With MACE-MPA-0 (machine-learned potential), we obtain for orthorhombic VAlB4 (vanadium aluminum boride) (Pmmm) (lattice parameters set to TaAlB4 values) (remark: without LO-TO splitting) an ω_max(Γ) of 765 1/cm.

With GGA-PBEsol, we obtain for trigonal Pb3Si (lead silicide) (P3m1) a density of states N(E) averaged over approximately EF ± 0.2 eV of 0.405 states/eV per atom.

Calculations on rhombohedral intermetallic W3Ti (R-3m) with GGA-PBEsol yield a cell volume per atom of 15.6 Å^3/atom.

With DFT-LDA, we obtain for rhombohedral AlInO3 (aluminum indium oxide) (R3c) a ΔEf of -2.60 eV/atom.

With GGA-PBEsol, we obtain for hexagonal HfRuN2 (hafnium ruthenium nitride) (P-6m2) (remark: doubtful) a ΔEf of -0.30 eV/atom.

With GGA-PBEsol, we obtain for monoclinic InGaAl2O6 (indium gallium aluminum oxide) (Cm) (biaxially strained by -1% in the (010) plane) (remark: without LO-TO splitting) an ω_max(Γ) of 800 1/cm.

Calculations on orthorhombic HfZrTi2O8 (hafnium zirconium titanium oxide) (Pmm2) (+2.4% axial strain in the [001] direction) with GGA-PBEsol (remark: without LO-TO splitting) yield an ω_max(Γ) of 690 1/cm.

Calculations on orthorhombic InAlAsSb (Pmm2) (biaxially strained by -1.2% in the (001) plane) with PET-MAD-S 1.6 (machine-learned potential) (remark: without LO-TO splitting) yield an ω_max(Γ) of 333 1/cm.

With GGA-PBEsol, we obtain for rhombohedral CuAlAsCl (R3m) (biaxially strained by -2.4% in the (0001) plane) a cell volume per atom of 20.6 Å^3/atom.

Calculations on rhombohedral IrNi3Si8 (iridium nickel silicide) (R-3m) (ε_biax = +2.4% in the (0001) plane, all other strains zero) with GGA-PBE yield a density of states N(E) averaged over approximately EF ± 0.4 eV of 0.286 states/eV per atom, a total energy per atom referenced to zero strain of 16.40 meV per atom and a mean biaxial stress (tension positive) of 7.582 GPa.

Calculations on hcp Gd with PET-OMat-S (machine-learned potential) yield a cell volume per atom of 32.7 Å^3/atom. Experimentally, it has a volume of 33.10 Å³/atom (diffraction).

With PBE+D3(BJ), we obtain for orthorhombic Bi4O4Cl3Br (Amm2) (biaxially strained by +3% in the (001) plane) a cell volume per atom of 19.5 Å^3/atom.